Computed values

1. RuNiPtTi (space group No. 216): GGA-PBEsol formation energy -0.23 eV per atom
2. W2S3Se (space group Cm), +1.2% biaxial strain in the (100) plane: GFN1-xTB (tight binding) (remark: doubtful: it relaxed to a cell whose proportions differ from the given one's by over 8%) calculated smallest direct gap 1.949 eV
3. CrB-type zirconium monosilicide, under uniaxial strain of +0.75% in the [100] direction: HSE volume 17.5 Å³ per atom; vs measured: unstrained ZrSi (Cmcm): volume = 17.49 Å³/atom (diffraction)
4. Mg2Gd3In (space group No. 65): MACE-MPA-0 (machine-learned potential) shear modulus (Hill average) 21.14 GPa, Young's modulus (Hill average) 54.83 GPa, Poisson's ratio (Hill average) 0.297, longitudinal speed of sound in a polycrystal 3.394 km/s, transverse speed of sound in a polycrystal 1.825 km/s, elastic Debye temperature 200.5 K
5. Ti3MoCo4 (space group No. 166): HSE (remark: doubtful) magnetic moment 0.71 μB per atom
6. BaAl2HfO6 (space group No. 121): HSE06@PBE calculated band gap 5.14 eV
7. C4H5N3Te (space group No. 2): rVV10 (remark: without LO-TO splitting) highest zone-center phonon 3256 cm⁻¹
8. TiMoN2 (space group No. 194), shear strain of +0.75% between the [1-100] and [0001] directions: PET-OMat-S (machine-learned potential) energy relative to the unstrained cell 0.353 meV/atom, shear stress 1.502 GPa
9. MnRh7 (space group No. 225): SevenNet-l3i5 (machine-learned potential) formation energy -0.05 eV per atom
10. TaNi3 (space group No. 221), lattice fixed to that of TaRh3: WC magnetic moment 0.00 μB per atom
11. Ba2PH (space group No. 129), lattice fixed to that of Ba2AsH: r²SCANh calculated smallest direct gap 1.530 eV
12. Ti5Al11 (space group No. 99): PET-OMAD-S (machine-learned potential) formation energy -0.41 eV per atom